Fe2Pd3Au (P4/mmm) was studied in r2SCAN, where its mean atomic volume equals 14.6 Å^3/atom.

C5 Si2 Ta2 Zr1 (#156) was studied in OFR2, where its mean atomic volume equals 13.0 Å^3/atom.

SnSi5C6 (P31m) was studied in PBEsol, where its mean atomic volume equals 11.1 Å^3/atom.

Within SevenNet-l3i5 (machine-learned potential), Au4 Ta1 (#12) (remark: doubtful: it relaxed to a cell whose proportions differ from the given one's by over 8%) is found to have a mean atomic volume of 17.8 Å^3/atom.

Within r2SCAN, Co1 Sc1 Zn1 Zr1 (#99) is found to have a mean atomic volume of 17.3 Å^3/atom.

Li1 Na2 S4 Ta1 (#111) was studied in optB86b-vdW, where its mean atomic volume equals 35.0 Å^3/atom.

Ir4 Ru1 (#87) was studied in PBEsol, where its mean atomic volume equals 13.9 Å^3/atom.

Experiment gives ZnS (8-layer polytype, P63mc) at ambient pressure a volume of 19.71 Å³/atom (diffraction). Within LDA, 8H-ZnS (under 12 GPa) is found to have a mean atomic volume of 16.8 Å^3/atom.

As measured, unstrained Lu1 Na1 S2 (R-3m) has a volume of 21.69 Å³/atom (300 K, diffraction). Within OFR2, Lu1 Na1 S2 (#166) (+1.5% biaxial strain parallel to (0001)) is found to have a mean atomic volume of 21.4 Å^3/atom.

In experiments on unstrained Y2Si2O7 (C2/m), the volume is 12.92 Å³/atom (280 K, diffraction). β-Y2Si2O7 (C2/m) (-0.75% biaxial strain in the (100) plane) was studied in PET-OMAD-S (machine-learned potential), where its mean atomic volume equals 12.8 Å^3/atom.

Within r2SCAN+rVV10, Au1 Ni1 Pt1 Ta1 (#119) is found to have a mean atomic volume of 14.8 Å^3/atom.

MgCN2 (P63/mmc) (at 1.5 GPa) was studied in LDA, where its mean atomic volume equals 10.3 Å^3/atom.